At the optB88-vdW level, Fe4STe3 (space group Pmm2) (+2% biaxial strain in the (100) plane) (remark: doubtful) shows a calculated bandgap of 0.00 eV. At the HSE06@PBE level, a 2D form of PbO (lead monoxide) (cell parameters taken from SnO) shows a calculated bandgap of 3.66 eV. According to PBE, ordered Ge<sub>0.5</sub>Si<sub>2.5</sub>N<sub>4</sub> (space group No. 6) (uniaxially strained by +3% along [010], zero transverse strain) has a calculated bandgap of 3.44 eV. At the PBE0@PBE level, 4H-silicon carbide (external pressure of 5 GPa) shows a calculated bandgap of 3.85 eV. As measured, SiC (4H polytype, P63mc) at ambient pressure has a band gap of 3.26 eV.